DFT results

* GaBSb2 in #156: PBEsol density of states within about 0.4 eV of the Fermi level 0.129 states/eV per atom
* In2AlAs2Sb in #44, (010) face, d_slab = 4.3 Å: r2SCAN surface energy 0.49 J/m²
* RhTe2 in Pnnm, (100) surface, 13.5 Å film: PBE (remark: doubtful) density of states within about 0.2 eV of the Fermi level 0.785 states/eV per atom
* NbMoTi2Si4 in #25: PBEsol lattice constant a 3.223 Å, lattice constant b 7.896 Å, lattice constant c 4.598 Å
* InAlSb2 in #160: PBE0@PBE calculated widest gap near the Fermi level 1.891 eV, calculated gap between filled and empty levels 1.891 eV
* TaNbBi2 in #44, (010) face, d_slab = 7.8 Å: WC (remark: doubtful: it includes the strain energy of another functional's geometry) surface energy 0.36 J/m²
* FeNi2Zn in #47, (110) face, d_slab = 4.1 Å: PBE density of states within about 0.2 eV of the Fermi level 0.511 states/eV per atom, spin polarisation near the Fermi level -26.43 %, largest spin moment on one atom 2.935 μB
* HfSnS4 in #164, point defect Va_Hf^{0}, 24 atoms per supercell: PBE+D3(BJ) mean outward shift of the defect site's first shell of neighbours -0.082 Å, largest shift of a host atom 0.779 Å
* 2H-LiNbS2: PBE calculated widest gap near the Fermi level 0.690 eV, calculated gap between filled and empty levels 0.690 eV
* TiSiC2 in #160, (11-20) face, d_slab = 6.3 Å: HSE06 ionization potential 4.66 eV
* Au5CuSn6 in #164: PBE density of states within about 0.4 eV of the Fermi level 0.357 states/eV per atom
* CdIn2Se2S2 in C2: MACE-MPA-0+D3(BJ) (machine-learned potential) formation energy -0.62 eV per atom
* Bi2Se3O10 in C2/c, neutral Se vacancy (4-fold site), 30-atom cell: HSE03 calculated widest gap near the Fermi level 2.201 eV, calculated gap between filled and empty levels 2.201 eV
* HfVO4 in #4, (001) face, d_slab = 5.0 Å: PBEsol largest spin moment on one atom 0.767 μB
* Y2BiO2 in #139, (100) face, d_slab = 7.8 Å: r2SCAN work function 3.29 eV
* HfZrN2 in P4/mmm, (110) surface, 11.3 Å film: PBE (remark: doubtful: it includes the strain energy of another functional's geometry) surface energy 1.44 J/m²
* Al4PAs2Sb in R3m, (11-20) surface, 4.1 Å film: PBEsol ionization potential 5.60 eV
* CoNi3Si8 in #47, point defect Va_Ni^{0} (site 1 of 2), 24 atoms per supercell: PBEsol mean outward shift of the defect site's first shell of neighbours -0.122 Å, largest shift of a host atom 0.144 Å
* InGaS2 in #160, freestanding sheet, 2L: rev-vdW-DF2 hole mass (harmonic mean over directions) 3.623 m_e
* SnPt3S3Se3Te2 in Pm: PBEsol density of states within about 0.4 eV of the Fermi level 0.194 states/eV per atom
* NbV, (010) thin film, thickness ≈ 14 Å, indexed as {110} in the underlying cubic cell, Ti substituted for the outermost V: PBE mean distance to the nearest neighbour 2.670 Å, height between the outermost atoms 11.68 Å, distance from a replaced site to the nearest atom of the rest of the film 2.672 Å
* Al2CO in P-6m2, (11-20) surface, 6.9 Å film: PBE ionization potential 5.21 eV
* corundum-type In2O3, (0001) face, d_slab = 7.3 Å: PBEsol ionization potential 6.77 eV [observed: In2O3 (Ia-3): ionisation energy = 8.15 eV]
* Cd2SSe in #156, (11-20) face, d_slab = 8.6 Å: HSEsol calculated smallest direct gap 2.539 eV
* CrTiCN in #123, (110) face, d_slab = 4.2 Å: PBE (remark: doubtful) work function 3.34 eV
* InSe in R3m, sheet, 3 layers: HSE06@PBE calculated band gap 1.37 eV [observed: InSe (gamma, layered, R3m): optical gap = 1.9 eV (few layers, 2 layers, photoluminescence)]
* double perovskite Ba2ScNbO6 in #225, point defect K_Ba, 1/6 substitution: WC (remark: doubtful: it includes the strain energy of another functional's geometry) substitution energy 4.52 eV
* TaNbC2 in P3m1, Pb substituting for Ta, 1 in 9: r2SCAN density of states within about 0.4 eV of the Fermi level 0.535 states/eV per atom
* As4P3Br3 in #8, freestanding sheet, 1 ML: PBE+D3(BJ) mean distance to the nearest neighbour 2.496 Å, height between the outermost atoms 4.221 Å, lattice constant a 3.602 Å, lattice constant b 24.07 Å
* RbCl in #221, (110) face, d_slab = 13.7 Å: PBEsol ionization potential 5.49 eV
* MoNiSi in F-43m, neutral Si vacancy, 24-atom cell: PBEsol density of states within about 0.4 eV of the Fermi level 1.204 states/eV per atom, spin polarisation near the Fermi level 6.82 %, largest spin moment on one atom 0.170 μB
* In3GaSe3S in #8, freestanding sheet, 1 ML: PBE+D3(BJ) mean distance to the nearest neighbour 2.545 Å, height between the outermost atoms 5.305 Å, lattice constant a 3.911 Å, lattice constant b 6.784 Å